Simulation summary

| Formula | Space group | System | Theory | Result | experimental value |
|---|---|---|---|---|---|
| Li6NiZn2Si3 | Cc | - | r2SCAN meta-GGA | enthalpy of formation -0.32 eV per atom | - |
| lanthanum oxyiodide (LaOI) | P4/nmm | - | r2SCAN, of the electrons alone, at long wavelengths | birefringence 0.128; index of refraction 2.126 | - |
| cubic cadmium peroxide | Pa-3 | - | a calculation of effective masses (r2SCAN on HSE06's structure, without spin-orbit coupling) | abs(E_v↑ − E_v↓) 0.00 eV; larger of mean m_e* and mean m_h* at the r²SCAN level 2.83 m_e | - |
| antifluorite potassium oxide | - | - | the Bethe-Salpeter equation (on r2SCAN's bands) | lowest singlet exciton binding energy from the Bethe–Salpeter equation 0.761 eV; first bright exciton energy above S_1 0.000 meV; total oscillator strength f_tot of the first bright exciton 2.91 per nm³; oscillator strength of the first bright exciton along its strongest polarization direction 2.9 per nm³ | - |
| LaPtGe | P-6m2 | - | r2SCAN meta-GGA | atomic volume 23.0 Å3/atom | - |
| Li4SrSb2 | P6_3/mmc | - | r2SCAN meta-GGA | atomic volume 23.4 Å3/atom | - |
| PdSnTe | Pca21 | - | r2SCAN+rVV10 | mass density 8.39 g/cm3; formation energy with respect to competing phases 16 meV atom⁻¹; E_coh 3.92 eV per atom; density of states at the Fermi energy 0.17 per eV per atom | - |
| Tl2Sn2Te3 | R-3m | - | optB86b-vdW | atomic volume 33.7 Å3/atom | - |
| MnVSe | F-43m | - | DFT (PBE) | enthalpy of formation -0.20 eV per atom | - |
| orthorhombic lanthanum gallate | - | - | HSE06 hybrid DFT | ε(0) 26.0 | static permittivity 25 (distorted perovskite) |
| LiBa2AgPo4 | P-4m2 | - | r2SCAN+rVV10 | mass density 7.57 g/cm3; formation energy with respect to competing phases 17 meV atom⁻¹; E_coh 3.48 eV per atom; density of states at the Fermi energy 0.11 per eV per atom | - |
| LuHBr | R-3m | - | r2SCAN+rVV10 | mass density 7.64 g/cm3; formation energy with respect to competing phases -52 meV atom⁻¹; E_coh 4.16 eV per atom; density of states at the Fermi energy 0.12 per eV per atom | - |
| CrSiB | Cmcm | - | r2SCAN meta-GGA | enthalpy of formation -0.19 eV per atom | - |
| CaGe(BO3)2 | R-3 | - | r2SCAN meta-GGA | magnetization M 0.00 μ_B/atom | - |
| SrCaTi2O6 | Cmcm | - | r2SCAN+rVV10 | calculated band-gap energy 2.50 eV | - |
| Li7Mn2O6F3 | R-3 | - | r2SCAN+U | enthalpy of formation -2.52 eV per atom | - |
| KAuS5 | Ibam | - | r2SCAN+rVV10 | atomic volume 24.3 Å3/atom | volume 24.59 Å³/atom (diffraction) |
| La2Ni2I | Ama2 | - | r2SCAN meta-GGA | enthalpy of formation -0.79 eV per atom | - |
| CaBrO2(ClO2) | C2 | - | r2SCAN meta-GGA | enthalpy of formation -0.74 eV per atom | - |
| tetragonal BaO2 | I4/mmm | gap: HSE06, wavelength: 589, thickness: 500 | r2SCAN+rVV10 with independent particles and HSE06's gap | difference in optical absorption threshold between polarizations 0.07 eV; abs. coeff. (589 nm) 0.00 per μm; theoretical maximum solar cell efficiency for a film 500 nm thick 0.0 %; ion-clamped dielectric constant within the independent-particle approximation (IPA) 3.32; V_d 51.0 | - |
| Rb2SnAs2 | Ibam | - | DFT (PBE) | enthalpy of formation -0.42 eV per atom | - |
| TbCd3 | P6_3/mmc | - | r2SCAN meta-GGA | atomic volume 23.2 Å3/atom | volume 23.12 Å³/atom (diffraction) |
| TlCuHfS3 | Cmcm | - | r2SCAN meta-GGA | magnetization M 0.00 μ_B/atom | - |
| BaIn6Ge2 | P4/mmm | - | r2SCAN, from the optical spectrum | free-carrier plasma energy 5.46 eV | - |
| ordered Na0.5Li1.5S | P2_1/m | start: r²SCAN | G0W0 from r2SCAN | smallest vertical quasi-particle gap at the G₀W₀ level with an r²SCAN reference 5.83 eV; minimum direct gap minus fundamental gap from G0W0 on top of r2SCAN 0.00 eV | - |
| Cs2MoO2F4 | Imm2 | - | r2SCAN meta-GGA | enthalpy of formation -2.80 eV per atom | - |
| Li4ScAl | P4/nmm | - | r2SCAN meta-GGA | mass density 1.54 g/cm3; E_coh 2.39 eV per atom; density of states at the Fermi energy 0.301 per eV per atom | - |
| ZnAl2GeN4 | Pc | - | r2SCAN+rVV10 | mass density 4.76 g/cm3; formation energy with respect to competing phases 8 meV atom⁻¹; E_coh 5.08 eV per atom | - |
| TaNbSe | P4/nmm | - | r2SCAN, from the Fermi surface | mean plasma frequency 3.10 eV | - |
| Cs2PdCl4F | I4/mmm | - | r2SCAN meta-GGA | atomic volume 31.8 Å3/atom | - |
| LiScSe2 | R-3m | - | HSE06 hybrid DFT | calculated lowest direct bandgap 2.99 eV | - |
| Mg2Ir5B2As | P4/mbm | - | a learned potential, Reuss's bound at 300 K, on a structure that the potential relaxed and DFT didn't | Reuss bulk modulus at 300 K from a machine-learning interatomic potential 223.1 GPa | - |